LiSrSbS3 (P21/c): theory against experiment

Volume. Calculations give 25.03 Å³/atom with PET-OMat-S (machine-learned potential), 24.72 Å³/atom with DFT (r2SCAN) and 25.01 Å³/atom with DFT (PBE). In the lab it is 24.18 Å³/atom (296 K, diffraction).